- Al2Si2S3O3 [P1]: DFT-LDA formation energy -1.91 eV/atom
- MgScIr4Ga2 [P4/mmm]: HSE06 hybrid DFT bulk modulus 214 GPa
- LiLa2FeO6 [R-3], Ti replacing La (TiLa), 1 in every 8 substituted: r2SCAN+rVV10 (remark: not the ground state) net spin moment of the cell 11 μB, largest spin moment on one atom 2.360 μB
- Tl2O [R-3m], 2D slab, 2-layer slab: rev-vdW-DF2 calculated smallest direct gap 0.902 eV
- Ta5Sb4(001) [I4/m], 7.0 Å slab: DFT (PBEsol) density of states within about 0.2 eV of the Fermi level 0.837 states/eV per atom
- TiPt5P [P4/mmm], Te replacing P (TeP), 1 in every 4 substituted: SG4 density of states within about 0.4 eV of the Fermi level 0.682 states/eV per atom
- KP2BiS6 [P21], Br substituting for S (site 2 of 6), 1 in 24: HISS calculated widest gap near the Fermi level 1.783 eV, calculated gap between filled and empty levels 1.783 eV, net spin moment of the cell 1 μB, largest spin moment on one atom 0.228 μB; vs experimental value: undoped KP2BiS6 (P21): band gap 2.3 eV (powder, 295 K, UV-vis diffuse reflectance)
- Hf4IrPd [P4/mcc], Au replacing Pd (AuPd), 1 in every 4 substituted: TM density of states within about 0.4 eV of the Fermi level 1.111 states/eV per atom
- RuCu5(100) [C2/m], 11.5 Å slab: r2SCAN+SOC (remark: doubtful: it includes the strain energy of another functional's geometry) surface energy 1.80 J/m2
- Ba2Ag2S2Se [C2/m], (001) surface, 5.9 Å film: r2SCAN+SOC ionization energy 4.37 eV
- HfZrS2Te2 [P2/m], 2D slab, 3-layer slab: optB88-vdW (remark: doubtful) work function 5.18 eV
- Mg3RhPt2In3 [P31m], neutral Mg antisite on the In site (MgIn), 54-atom cell, μ_i = μ_i(pure element): SCAN+rVV10 (remark: doubtful: it includes the strain energy of another functional's geometry) formation energy -0.07 eV
- ScNi8P2 [C2/m]: vdW-DF3-opt1 calculated band gap 0.00 eV
- ordered WSe1.5Te0.5 [P2/m], Sb replacing Te (SbTe), 1 in every 4 substituted: r2SCAN+D3(BJ) calculated widest gap near the Fermi level 0.933 eV, calculated gap between filled and empty levels 0.000 eV
- LuCu2O4 [I41/a], neutral Cu-site vacancy (VCu), 28-atom cell, μ_i = μ_i(pure element): r2SCAN meta-GGA formation energy 2.81 eV
- HfZr3NbN5 [I4mm], Se replacing N (SeN) (next to 4 Hf, 1 Nb and 1 Zr), 1 in every 25 substituted: r2SCAN meta-GGA (remark: doubtful) substitution energy 4.33 eV